Simulation summary

ordered Sn₀.₀₆₂₅Ge₀.₀₆₂₅Si₀.₈₇₅ (P-42m, no. 111), under biaxial strain of -0.8% in the (001) plane by PBE => volume per atom 21.2 Å³/atom
BaMn₃O₄ (R-3c, no. 167) by r²SCAN => maximum spin magnetic moment on a single atom 4.330 Bohr magnetons
ordered Mg₀.₅Zn₀.₅GeO₃ (R3, no. 146) by r²SCAN (remark: without LO-TO splitting) => highest phonon wavenumber at q = 0 (without LO–TO splitting) 710 cm-1
ordered Ta₂.₅Nb₀.₅CN₂ (Cm, no. 8) by PBEsol => density of states within about 0.4 eV of the Fermi energy 0.230 states/eV per atom
cubic potassium bismuthide by GW (G₀W₀@PBE) => calculated band gap 0.68 eV
MnP-type chromium arsenide, under biaxial strain of -0.8% in the (100) plane by PBE => lattice constant a 5.694 Å, unit cell dimension b 3.548 Å, c-axis length 6.223 Å, D_calc 6.704 g/cm^3, mean nearest-neighbour (NN) spacing 2.466 Å, shortest As–neighbor distance in the first coordination shell 2.466 Å [experiment: CrAs (Pnma): a = 5.652, b = 3.465, c = 6.209 Å (powder X-ray diffraction, on the paper's own axes); unstrained CrAs (B31 (MnP type), Pnma): density = 6.81 g/cm³]
Hf₃Ge₃N₈ (R-3m, no. 166) by PET-OMAD-S (machine-learned potential) => elastic stiffness constant C44 101.1 GPa, ν (Hill average) 0.260, aggregate compressional wave velocity VP 6.554 km s⁻¹, speed of sound (shear waves, polycrystal) 3.732 km s⁻¹, ΘD (elastic) 545.5 K
VMoB4 (P-6m2) by PET-OMat-S (machine-learned potential) => heat of formation -0.52 eV/atom
Sc2Hf5ZrN2 (Amm2), -0.75% biaxial strain in the (100) plane by PBEsol => density of states within about 0.2 eV of the Fermi energy 0.623 states/eV per atom, strain energy per atom 1.832 meV/atom, mean biaxial stress (tension positive) -2.023 GPa
VSeTe, free-standing 2D crystal, uniaxially strained by +3% along a shortest lattice vector by r²SCAN+rVV10 => magnetization M 0.33 Bohr magnetons per atom
ScGaSi₂O₇ (C2, no. 5) by PBEsol => heat of formation -2.83 eV/atom
Nb₂WVO₈ (C2/m, no. 12), under biaxial strain of +1.6% in the (100) plane by PBE (remark: not the ground state) => lattice constant a 9.526 Å, unit cell dimension b 5.949 Å, c-axis length 4.918 Å, D_calc 6.536 g/cm^3, mean nearest-neighbour (NN) spacing 1.998 Å, shortest O–neighbor distance in the first coordination shell 1.967 Å
CoPtPAs (Pmm2, no. 25), lattice parameters set to CoNiPAs values by PBEsol => calculated band gap 0.00 eV
ZrTiP2Cl2, sheet, +2% biaxial strain in its plane by PBE (remark: doubtful: the gap is so narrow that the bands may be crossed or inverted) => calculated band gap 0.03 eV
VSiO4 (I41md) by MACE-MPA-0 (machine-learned potential) (remark: without LO-TO splitting) => highest phonon wavenumber at q = 0 (without LO–TO splitting) 788 cm-1
titanium dioxide (P3₂21, no. 154), under biaxial strain of -1.5% in the (0001) plane by GFN1-xTB (tight binding) => volume per atom 16.8 Å³/atom [experiment: unstrained TiO2 (P42/mnm): volume = 10.38 Å³/atom (diffraction)]
zinc-blende indium phosphide, (001)-plane biaxial strain: +2%, cell clamped out of plane by PBEsol => softest optical mode frequency at q = 0 (negative if unstable) 282.1 cm-1
cubic BaTiO3 (Pm-3m), -3.6% uniaxial strain along [111], other dimensions held by PBE => calculated smallest valence-to-conduction band gap at the same k-point 1.761 eV [experiment: unstrained BaTiO3 (Pm-3m): band gap = 3.41 eV (thermal gap from high-temperature equilibrium conductivity (above 600 C), conductivity minimum vs PO2)]
Gd₄AgCoO₈ (Cmmm, no. 65) by PBE+U => maximum spin magnetic moment on a single atom 6.860 Bohr magnetons
ordered KTa₀.₅Nb₀.₅S₃ (P4/m, no. 83), under 6 GPa pressure by r²SCAN => calculated band gap 0.00 eV
ZrTiVSi₃ (Amm2, no. 38), applied [001]–[010] shear of +0.75% by PBE => density of states within about 0.2 eV of the Fermi energy 0.475 states/eV per atom
willemite-II silicon nitride, +2% strain applied along the [001] axis by PBE => εs 9.5 [experiment: unstrained Si3N4 (amorphous): static permittivity = 7.5]
WMoTe4 (Pm) by r²SCAN+rVV10+SOC => density of states within about 0.4 eV of the Fermi energy 0.276 states/eV per atom
Pt3NiGe2Si2 (Pm) by AM05 (remark: doubtful: it includes the strain energy of another functional's geometry) => heat of formation -0.58 eV/atom
NbW2MoS8 (Imm2), -1.5% uniaxial strain along [001] by PBE+D3(BJ) (remark: doubtful: the average over energy may be far from the value at the Fermi level itself, and can even change the other way) => density of states within about 0.4 eV of the Fermi energy 0.245 states/eV per atom
Al₂MnNi (P4/mmm, no. 123), under biaxial strain of -3% in the (100) plane by PBE => density of states within about 0.2 eV of the Fermi energy 0.470 states/eV per atom, mean carrier speed at the Fermi energy 4.343 10⁵ m/s, spin polarization near the Fermi level -19.10 %, maximum spin magnetic moment on a single atom 2.115 Bohr magnetons, strain energy per atom 18.56 meV/atom, mean biaxial stress (tension positive) -7.531 GPa
AgAl₂NbCo₈ (P3m1, no. 156) by PET-OMat-S (machine-learned potential) => volume per atom 12.4 Å³/atom
L12 Pd₃Pt by PBE => density of states within about 0.2 eV of the Fermi energy 1.994 states/eV per atom, mean carrier speed at the Fermi energy 2.635 10⁵ m/s, G_Hill 51.58 GPa, aggregate Young's modulus Y (VRH) 141.8 GPa, elastic stiffness constant C11 231.5 GPa, elastic stiffness constant C12 168.1 GPa
InGaAlP₃ (Cm, no. 8), under biaxial strain of +1.6% in the (100) plane by MACE-MPA-0 (machine-learned potential) => volume per atom 23.1 Å³/atom
Sr₂TiSnO₆ (P4/mmm, no. 123) by PBEsol => heat of formation -2.77 eV/atom
ordered Ba₀.₅Ca₀.₅TiO₃ (P4/mmm, no. 123), +1% strain along [110], no Poisson relaxation by PBEsol (remark: doubtful) => hole effective mass (harmonic mean over directions) 1.176 m₀
CuAsC₂O₆ (R-3, no. 148) by PBEsol => D_calc 4.212 g/cm^3, mean nearest-neighbour (NN) spacing 1.475 Å, lattice constant a 4.758 Å, c-axis length 15.60 Å, average As-site bond length (6 nearest neighbors) 2.170 Å